In experiments on Mg2Si (Fm-3m), the electronic permittivity is 13.3 (300 K, quoted from Madelung's handbook) and the refractive index is 4 (at 550 nm, approximate value). Within HSE, Mg$_2$Si in No. 225 is found to have a high-frequency dielectric constant ε$_∞$ of 12.9, a RI of 3.59, a birefringence magnitude of 0.000, a reflectance R (hν < E$_g$) of 0.318 and a high-frequency polarizability α$_∞$ of 12.1 Å³ per formula unit.
Within HSE, Sr2SmCu2TaO8 in P4/mmm is found to have a high-frequency dielectric constant ε$_∞$ of 4.59, a RI of 2.14, a birefringence magnitude of 0.162, a reflectance R (hν < E$_g$) of 0.132 and a high-frequency polarizability α$_∞$ of 23.0 Å³ per formula unit.
CaTeF$_6$ in No. 225 was studied in HSE, where its high-frequency dielectric constant ε$_∞$ equals 2.07, its RI equals 1.44, its birefringence magnitude equals 0.000, its reflectance R (hν < E$_g$) equals 0.032 and its high-frequency polarizability α$_∞$ equals 10.2 Å³ per formula unit.
monoclinic Sr2CoWO6 in C2/m was studied in HSE, where its high-frequency dielectric constant ε$_∞$ equals 4.39, its RI equals 2.09, its birefringence magnitude equals 0.013, its reflectance R (hν < E$_g$) equals 0.125 and its high-frequency polarizability α$_∞$ equals 15.8 Å³ per formula unit.
Na$_4$Li$_5$(BO$_3$)$_3$ in No. 15 was studied in HSE, where its high-frequency dielectric constant ε$_∞$ equals 2.37, its RI equals 1.54, its birefringence magnitude equals 0.024, its reflectance R (hν < E$_g$) equals 0.045 and its high-frequency polarizability α$_∞$ equals 15.7 Å³ per formula unit.
trirutile-type Li$_2$TiF$_6$ was studied in HSE, where its high-frequency dielectric constant ε$_∞$ equals 2.28, its RI equals 1.51, its birefringence magnitude equals 0.021, its reflectance R (hν < E$_g$) equals 0.041 and its high-frequency polarizability α$_∞$ equals 6.77 Å³ per formula unit.
Within HSE, BiGaS$_3$ in No. 40 is found to have a high-frequency dielectric constant ε$_∞$ of 6.61, a RI of 2.57, a birefringence magnitude of 0.455, a reflectance R (hν < E$_g$) of 0.194 and a high-frequency polarizability α$_∞$ of 19.9 Å³ per formula unit.
Within HSE, La4PtO7 in C2/m is found to have a high-frequency dielectric constant ε$_∞$ of 4.64, a RI of 2.15, a birefringence magnitude of 0.154, a reflectance R (hν < E$_g$) of 0.134 and a high-frequency polarizability α$_∞$ of 24.4 Å³ per formula unit.